{"compound": "ZnNbF6", "space_group": "P312, trigonal", "system": "+2.4% biaxial strain parallel to (0001)", "method": "OFR2", "volume per atom [Å³ per atom]": 13}
{"compound": "CsVOBrCl3", "space_group": "P1, triclinic", "system": "+2% biaxial strain parallel to (100)", "method": "GGA-PBEsol", "volume per atom [Å³ per atom]": 29}
{"compound": "Sr3GeO5", "space_group": "P-43m, cubic", "method": "rigid-ion Morse (force field)", "volume per atom [Å³ per atom]": 17}
{"compound": "Mg2YFe2", "space_group": "I4/mmm, tetragonal", "method": "DFT-LDA", "volume per atom [Å³ per atom]": 18}
{"compound": "Ta3Nb5Pt2", "space_group": "Amm2", "method": "GGA-PBEsol", "volume per atom [Å³ per atom]": 17}
{"compound": "PtS2O8", "space_group": "C2/m", "method": "HSE06+D3", "volume per atom [Å³ per atom]": 13}
{"compound": "LiSrCuCl6", "space_group": "P312, trigonal", "method": "SevenNet-0 (machine-learned potential)", "volume per atom [Å³ per atom]": 25}
{"compound": "antimony selenoiodide", "space_group": "C2/m, monoclinic", "method": "HSE06+D3(BJ)", "volume per atom [Å³ per atom]": 31, "experiment": "SbSeI (Pnma): volume = 31.15 Å³/atom (diffraction)"}
{"compound": "LiY2AuO2Te2", "space_group": "P-4m2", "system": "+1.6% uniaxial strain along [100]", "method": "r²SCAN", "volume per atom [Å³ per atom]": 20}
{"compound": "PtPbF6", "space_group": "R-3, rhombohedral", "method": "r²SCAN", "remark": "doubtful: two programs disagree under PBEsol", "volume per atom [Å³ per atom]": 16}
{"compound": "delafossite silver gallium oxide", "space_group": "R-3m, rhombohedral", "system": "-2% biaxial strain parallel to (0001)", "method": "GGA-PBEsol", "volume per atom [Å³ per atom]": 12, "experiment": "unstrained AgGaO2 (Pna21): volume = 13.59 Å³/atom (293 K, diffraction)"}
{"compound": "BaAu2P4", "space_group": "Fddd, orthorhombic", "method": "r²SCAN", "volume per atom [Å³ per atom]": 23, "experiment": "volume = 22.54 Å³/atom (293 K, diffraction)"}
{"compound": "HfCuAl", "space_group": "P-6m2", "method": "SevenNet-l3i5 (machine-learned potential)", "volume per atom [Å³ per atom]": 17}
{"compound": "CaRhN", "space_group": "P4/mmm, tetragonal", "method": "r2SCAN-L", "volume per atom [Å³ per atom]": 16}
{"compound": "IrCu3", "space_group": "Pmmm, orthorhombic", "method": "OFR2", "volume per atom [Å³ per atom]": 12}
{"compound": "Nb3VSe10", "space_group": "Pm, monoclinic", "method": "rVV10", "volume per atom [Å³ per atom]": 26}
{"compound": "Be2Zr", "space_group": "P6/mmm", "method": "HSE", "volume per atom [Å³ per atom]": 14}
{"compound": "Cu2InGaSe4", "space_group": "I-4", "method": "SevenNet-0 (machine-learned potential)", "volume per atom [Å³ per atom]": 24}
{"compound": "SrGaPO", "space_group": "P3m1, trigonal", "method": "r²SCAN", "volume per atom [Å³ per atom]": 20}
{"compound": "LiAlI4", "space_group": "I-4", "method": "Hartree-Fock+SOC", "volume per atom [Å³ per atom]": 52}
{"compound": "CdMgSSe", "space_group": "P3m1, trigonal", "method": "r2SCAN+rVV10", "volume per atom [Å³ per atom]": 25}
{"compound": "AgBiF4", "space_group": "I41/amd, tetragonal", "method": "vdW-DF", "volume per atom [Å³ per atom]": 17}
{"compound": "Rb3K3TeS2Se3", "space_group": "R3, rhombohedral", "system": "ε_[1-100] = +1.5%, uniaxial", "method": "PET-OMat-S (machine-learned potential)", "volume per atom [Å³ per atom]": 39}
{"compound": "ScCuSSe", "space_group": "C2/m, monoclinic", "method": "N12", "volume per atom [Å³ per atom]": 19}